Calculated properties

## Pb₄Se₃Te (Imm2)
evGW0@PBEsol results
calculated smallest direct gap: 1.399 eV

## PbSiO₄ (P2/c), same cell size and shape as SnSiO₄
HSE06 results
calculated smallest direct gap: 3.192 eV

## In₃AlP₃Sb (Pmm2), (100)-plane biaxial strain: +3%, cell clamped out of plane
HSE06 results
calculated smallest direct gap: 0.750 eV
energy relative to the unstrained cell: 21.89 meV/atom
mean in-plane stress, positive in tension: 4.155 GPa

## Mg5ZnO6 (P-3m1), at 20 GPa
HSE06 results
calculated smallest direct gap: 6.173 eV

## HfSn₃S₃Se₅ (P3m1)
HSE06+D3(BJ) results
calculated smallest direct gap: 1.524 eV

## half-Heusler ZrIrSb
r²SCAN results
calculated smallest direct gap: 2.055 eV
measured: smallest direct gap 1.9 eV (powder, diffuse reflectance)

## CsCdTlCl₆ (P312), (0001) in-plane biaxial strain of -0.75%
HSE06 results
calculated smallest direct gap: 3.490 eV

## MgCN₂ (R3̄m), strained +2.25% in shear between [112̄0] and [11̄00]
PBE0 results
calculated smallest direct gap: 6.580 eV
energy relative to the unstrained cell: 0.909 meV/atom
shear stress: 1.186 GPa

## BaSrCdAs₂ (Cmc2₁), same cell size and shape as BaSrMgAs₂
optB88-vdW results
calculated smallest direct gap: 0.526 eV

## Mg₃Zn₃S₄Te₂ (P3m1)
HISS results
calculated smallest direct gap: 1.475 eV
hole mass (harmonic mean over directions): 0.427 m_e

## BaSr₅Si₂O₁₀ (Fmm2), (001)-plane biaxial strain: -3.6%, cell clamped out of plane
SCAN results
calculated smallest direct gap: 4.338 eV

## wolframite-type InNbO₄, strained +3% in shear between [100] and [010]
CAM-B3LYP results
calculated smallest direct gap: 8.209 eV
energy relative to the unstrained cell: 1.998 meV/atom
shear stress: 1.781 GPa

## Sr2CdO3 (I4/mmm), at 8 GPa
B3PW91 results
calculated smallest direct gap: 3.850 eV

## SrAl₂S₄ (I422)
evGW@r²SCAN results
calculated smallest direct gap: 6.024 eV

## La₃CuSnSe₇ (P6₃), (0001) in-plane biaxial strain of -1.2%
mBEEF results
calculated smallest direct gap: 1.590 eV

## greenockite (CdS), uniaxial strain ε = -0.75% along [11̄00]
HSE06 results
calculated smallest direct gap: 2.164 eV
energy relative to the unstrained cell: 0.243 meV/atom
uniaxial stress, positive in tension: -0.390 GPa
measured: unstrained CdS (P63mc): band gap 2.53 eV (298 K)

## HfSe₂Br₂ (C2/m)
LDA results
calculated smallest direct gap: 1.155 eV

## MgHg₂Zn₂Se₅ (I4̄m2)
evGW@r²SCAN results
calculated smallest direct gap: 1.530 eV

## SrZnP (C2/m), same cell size and shape as CaZnP
r²SCAN0 results
calculated smallest direct gap: 1.973 eV

## SrCa3S4 (P4/mmm)
DD-RSH-CAM results
calculated smallest direct gap: 4.063 eV

## InSb₂O₄Br (P4/mmm)
GW (G₀W₀@PBE) results
calculated smallest direct gap: 2.550 eV
median energy of the optical transitions: 6.550 eV

## Cs2LiBiBr6 (Fm-3m)
r²SCAN results
calculated smallest direct gap: 3.710 eV

## Pb₃Hf₂ZrO₉ (P3m1)
M08-HX results
calculated smallest direct gap: 6.861 eV

## kesterite Ag₂ZnSiS₄, +1.6% strain along [110], no Poisson relaxation
LDA results
calculated smallest direct gap: 1.512 eV
measured: unstrained Ag2ZnSiS4 (monoclinic, Pc): band gap 3.28 eV (direct)

## Si₃GeC₆ (Cm), (100) in-plane biaxial strain of -1.5%
rev-vdW-DF2 results
calculated smallest direct gap: 1.454 eV

## Rb2Au2Se3S (Amm2)
r²SCAN results
calculated smallest direct gap: 1.534 eV

## Zn3Se2Te (Imm2)
DD-r²SCANH results
calculated smallest direct gap: 2.408 eV

## InBN₂ (P4̄m2)
mBEEF results
calculated smallest direct gap: 1.140 eV

## Zr₃S₃SeTe₂ (P31m)
HSE06+D3(BJ) results
calculated smallest direct gap: 1.214 eV

## Mg₃BN₃ (P4/mmm), uniaxial strain ε = +2.4% along [001]
r²SCAN results
calculated smallest direct gap: 1.063 eV

## ZrTiSnS₆ (P3m1), uniaxial strain ε = -1% along [112̄0]
TPSSh results
calculated smallest direct gap: 1.190 eV

## Zn2GeSiN4 (I-42m), -2% uniaxial strain along [001]
evGW0@r²SCAN results
calculated smallest direct gap: 3.657 eV